With HSE06 hybrid DFT, we obtain for TiGe in #216 a calculated smallest direct gap of 0.669 eV. Calculations on Au3Pd4Sn2 in P-3m1 with PET-OMat-S (machine-learned potential) yield an elastic constant C11 of 87.74 GPa, an elastic constant C12 of 92.64 GPa, an elastic constant C13 of 78.16 GPa, an elastic constant C33 of 140.9 GPa and an elastic constant C44 of 36.28 GPa. Calculations on w-boron nitride (biaxially strained by -0.75% in the (0001) plane) with PET-OMat-S (machine-learned potential) yield a lowest optical phonon at the zone centre (negative if imaginary) of 461.6 cm⁻¹. Calculations on a 2D sheet of Mo2SSe3 (uniaxial strain of +3.2% parallel to the shortest primitive vector, no Poisson relaxation) with r2SCAN meta-GGA yield a calculated smallest direct gap of 1.546 eV. With MACE-MPA-0 (machine-learned potential), we obtain for Pb2ZrHfO6 in P4mm (remark: without LO-TO splitting) a highest zone-center phonon of 726 cm⁻¹. With rVV10, we obtain for Mo3WTe8 in #44 (-0.75% uniaxial deformation along [001]) a longest distance from W to its first shell of neighbours of 2.768 Å and a mean transverse strain of 0.137 %. With PBE+U, we obtain for WZrLi2O6 in #83 (remark: without LO-TO splitting) a highest zone-center phonon of 851 cm⁻¹. With r²SCAN+D4, we obtain for BaSi2 in R-3m (remark: doubtful: it includes the strain energy of another functional's geometry) a formation energy of -0.36 eV per atom. Experimentally, BaSi2 (Pnma) has a formation enthalpy of -140 kJ/mol, or -0.484 eV/atom (powder, Knudsen effusion vapour pressures). With HSE06@PBE, we obtain for NaSbTe2 in #166 (+1.2% uniaxial deformation along [0001]) a calculated band gap of 1.20 eV. Experimentally, unstrained NaSbTe2 (alloy, Fm-3m) has a band gap of 0.47 eV. With GGA-PBEsol, we obtain for Bi2RuFeO6 in R3 (-0.8% uniaxial strain along [0001]) (remark: doubtful) a volume of 12.1 Å³ per atom. With vdW-DF-cx, we obtain for cubic Laves phase lanthanum dialuminide a bulk modulus of 71 GPa. In experiments on it, the bulk modulus is 69 GPa. Calculations on PbGeP2 in #160 with r²SCAN+rVV10 (remark: doubtful: the gap is so narrow that the bands may be inverted) yield an electron effective mass of 0.32 electron masses. With PET-OMat-S (machine-learned potential), we obtain for ReSb4 in P-1 (+1% biaxial strain in the (100) plane, other dimensions held) an energy relative to the unstrained cell of 2.732 meV/atom and a mean in-plane stress, positive in tension of 1.582 GPa. With GGA-PBEsol, we obtain for B2 TiRu in Pm-3m (at 3 GPa) a lattice constant a of 3.032 Å, a density of 8.874 g/cm³, a mean distance to the nearest neighbour of 2.626 Å, a shortest distance from Ru to its first shell of neighbours of 2.626 Å, a longest distance from Ru to its first shell of neighbours of 2.626 Å and a change in volume of -1.248 %. In experiments on TiRu (Pm-3m) at ambient pressure, a = 3.06 Å. Calculations on MnCrSi2 in #31 (in the TiMnSi2 lattice) with r2SCAN meta-GGA (remark: doubtful) yield a density of states within about 0.2 eV of the Fermi level of 0.563 states/eV per atom and a spin polarisation near the Fermi level of -18.01 %. With DFT-LDA, we obtain for LaYN2 in #123 a volume of 15.9 Å³ per atom.